[PET-MAD-S 1.6+D3(BJ) (machine-learned potential)] In2SSe [R3m]: bulk modulus K = 31 GPa
[PBE+D3(BJ)] Zn3SeTe2 [P3m1] (remark: without LO-TO splitting): highest Γ-point phonon frequency = 219 cm-1
[r²SCAN] YHf2Zr [Pmm2], +3.6% uniaxial strain along [001] (remark: without LO-TO splitting): highest Γ-point phonon frequency = 163 cm-1
[HSE06@PBE] MgO6Sn5 [Cm], pressure: 6 GPa: calculated smallest direct gap = 1.183 eV
[DFT-LDA] beta-Si3N4 [P63/m], started as P63/m: elastic modulus C33 = 551.3 GPa, elastic modulus C44 = 97.24 GPa; vs experiment: C33 600 GPa (β, whiskers), C44 108 GPa (β, single crystal)
[r²SCAN+rVV10] O6PbSn2Sr [I-42m]: cell volume per atom = 13.2 Å^3/atom
[GFN1-xTB (tight binding)] Mo2ReSe8W [Pmm2] (remark: doubtful: it relaxed to a cell whose proportions differ from the given one's by over 8%): cell volume per atom = 19.3 Å^3/atom
[MACE-MPA-0 (machine-learned potential)] Na3LiI4 [P-43m] (remark: without LO-TO splitting): highest Γ-point phonon frequency = 225 cm-1
[GGA-PBEsol] AlGa2N3 [P3m1], pressure: 3 GPa: cell volume per atom = 10.9 Å^3/atom
[rigid-ion Morse (force field)] sillimanite (Al2O5Si), +1.6% (100) biaxial strain, out-of-plane dimension fixed: elastic strain energy = 7.166 meV atom⁻¹, average of the two in-plane principal stresses (tension taken as positive) = 6.918 GPa
[PBE+D3] FGeH6P, free-standing 2D crystal (remark: doubtful): electron affinity (EA) = 2.30 eV
[GGA-PBE] Ge2HfO6Sn [P4/mmm]: formation energy = -1.61 eV atom⁻¹
[GGA-PBEsol] alpha-germanium(II) telluride, +1.5% (0001) biaxial strain, out-of-plane dimension fixed (remark: without LO-TO splitting): highest Γ-point phonon frequency = 122 cm-1; vs experiment: unstrained GeTe (rhombohedral ferroelectric, R3m): highest zone-centre phonon 127 cm⁻¹ (Raman scattering)
[WC] NiCo2Al3 [P-3m1]: magnetization M = 0.16 μB/atom
[optB88-vdW] CdSeTeZn [R3m], biaxial ε∥ = -3.6%, (10-10) plane: elastic strain energy = 18.73 meV atom⁻¹, average of the two in-plane principal stresses (tension taken as positive) = -2.724 GPa
[revPBE] HfO4Sn [P-4m2]: calculated bandgap energy = 1.84 eV